{"formula": "chalcopyrite CuAlTe2", "case": "biaxial ε∥ = -0.8%, (001) plane", "expt.": "unstrained CuAlTe2 (I-42d): band gap = 2.06 eV", "xc": "M11", "calculated band gap [eV]": 6.6}
{"formula": "In4Se3S", "sg": "R3m", "case": "-1% uniaxial strain along [11-20]", "xc": "RS-DDH", "calculated smallest direct gap [eV]": 1.371}
{"formula": "Ge2Pb7C", "sg": "R3m", "xc": "LDA", "density of states within about 0.2 eV of the Fermi level [states/eV per atom]": 0.188}
{"formula": "VRh7", "sg": "Fm-3m", "xc": "PET-MAD-S 1.6 (machine-learned potential)", "longitudinal speed of sound in a polycrystal [km/s]": 6.275, "transverse speed of sound in a polycrystal [km/s]": 3.620, "elastic Debye temperature [K]": 501.9}
{"formula": "CsRbPdH4", "sg": "P-4n2", "xc": "r²SCAN", "energy of formation [eV per atom]": -0.3}
{"formula": "Pb4SnS4Se", "sg": "R-3m", "case": "+2% biaxial strain in the (0001) plane, other dimensions held", "xc": "r2SCAN+rVV10+SOC", "remark": "doubtful: the gap is so narrow that the bands may be crossed or inverted", "calculated smallest direct gap [eV]": 0.138}
{"formula": "CsAuCdTe2", "sg": "Cmme", "xc": "MACE-MPA-0 (machine-learned potential)", "energy of formation [eV per atom]": -0.6}
{"formula": "BaZn2O3", "sg": "Immm", "xc": "GGA-PBEsol", "energy of formation [eV per atom]": -1.9}
{"formula": "SrFe2SiP", "sg": "I4mm", "case": "on the lattice of CaFe2SiP", "xc": "r2SCAN+rVV10", "density of states within about 0.2 eV of the Fermi level [states/eV per atom]": 0.636}
{"formula": "HfSnGe2O8", "sg": "Cm", "xc": "rev-vdW-DF2", "remark": "doubtful: it includes the strain energy of another functional's geometry", "energy of formation [eV per atom]": -2.2}
{"formula": "Ni4AuCuSn2", "sg": "Amm2", "xc": "SevenNet-l3i5 (machine-learned potential)", "energy of formation [eV per atom]": -0.1}
{"formula": "TiPt2Ni", "sg": "I-4m2", "xc": "PET-OMat-S (machine-learned potential)", "energy of formation [eV per atom]": -0.7}
{"formula": "BaSr2Zn3O6", "sg": "C2", "xc": "HISS", "bulk modulus [GPa]": 103}
{"formula": "Ti2VAlN2", "sg": "Imm2", "xc": "GGA-PBEsol", "volume [Å³ per atom]": 12}
{"formula": "RhPdAg4", "sg": "Pmmm", "xc": "AM05", "volume [Å³ per atom]": 16}
{"formula": "BaCaZn2Ge2", "sg": "P-3m1", "case": "on the lattice of BaCaZn2Sn2", "xc": "r²SCAN", "mean distance to the nearest neighbour [Å]": 2.939, "mean distance from the Ge site to its 3 nearest neighbours [Å]": 2.680}